DFT-r2SCAN run on Cs3K2GeO3N2H3 (Pc, No. 7) finished: volume = 21.7 Å³/atom
DFT-r2SCAN run on Pd2Ti4La (I41/amd, No. 141) finished: volume = 19.6 Å³/atom
DFT-r2SCAN run on Pt3P2 (Cmcm, No. 63), spin-unpolarized finished: energy of formation = -0.43 eV/atom
r²SCAN+rVV10 run on (0 0 1) Th3La2 surface (Immm, No. 71) finished: surface energy = 0.91 J/m2
DFT-r2SCAN run on MnNbSi (F-43m, No. 216) finished: density = 6.00 g/cm³, cohesive energy = 4.84 eV/atom, states at Fermi level = 0.573 per eV per atom
DFT-r2SCAN run on SnMnIr2 (Pmmm, No. 47) finished: density = 15.02 g/cm³, energy above competing phases = 101 meV/atom, cohesive energy = 5.45 eV/atom, states at Fermi level = 0.22 per eV per atom
DFT-r2SCAN run on Zr4CrO8 (P21212, No. 18) finished: net moment = 0.00 μB/atom
r²SCAN+rVV10 run on ZnAl2GeSe6 (P1) finished: density = 4.49 g/cm³, energy above competing phases = 10 meV/atom, cohesive energy = 3.71 eV/atom
DFT-r2SCAN run on Zn2GeN2 (C2/m, No. 12) finished: computed band gap = 0.00 eV
r²SCAN+rVV10 run on AgAuO2H2 (C2, No. 5) finished: computed least direct gap = 1.69 eV
DFT-r2SCAN run on barium triselenide (P-421m, No. 113) finished: density = 5.36 g/cm³, energy above competing phases = -20 meV/atom, cohesive energy = 3.65 eV/atom; vs experiment: density 5.52 g/cm³ (BaS3 type, X-ray powder diffraction)
DFT-r2SCAN run on V2P (Amm2) finished: largest atomic moment = 0.33 μB, magnetisation = 0.00 T, size of the spin polarisation at Fermi level = 2 %
DFT-r2SCAN run on Ta3SrO4 (Cmmm, No. 65) finished: energy of formation = -2.44 eV/atom
r²SCAN+rVV10 run on Au2Mn2Te (I-4m2, No. 119) finished: volume = 22.3 Å³/atom
DFT-r2SCAN run on FeMnSi5 (Cmmm, No. 65) finished: largest atomic moment = 0.71 μB, magnetisation = 0.00 T, size of the spin polarisation at Fermi level = 0.00 %, lead of parallel spins over the best other order = -7 meV per magnetic atom
DFT-r2SCAN run on Sn2V3 (R-3m, No. 166) finished: net moment = 0.00 μB/atom
DFT-r2SCAN run on Hf3N4 (Pnma) finished: volume = 11.5 Å³/atom; vs experiment: Hf3N4 (I-43d): volume 10.75 Å³/atom (diffraction)
DFT-r2SCAN run on IrBi6O12 (R3, No. 146) finished: energy of formation = -0.92 eV/atom
DFT-r2SCAN run on (1 0 0) Ra4RbB3N6 surface (Im-3m, No. 229) (remark: may be polar) finished: surface energy = 1.16 J/m2
r²SCAN+rVV10 run on (0 0 1) LiBC7 surface (Pnma, No. 62) finished: surface energy = 0.43 J/m2
DFT-r2SCAN run on Sc4C3 (I-43d), (310) surface (remark: may be polar) finished: surface energy = 1.95 J/m2
DFT-r2SCAN run on BiSn2InCs4 (C2/c, No. 15) finished: net moment = 0.00 μB/atom
DFT-r2SCAN run on GaNiMn2 (P4/nmm, No. 129) finished: bulk modulus = 124 GPa
DFT-r2SCAN run on lithium bismuthate (R-3, No. 148) finished: net moment = 0.00 μB/atom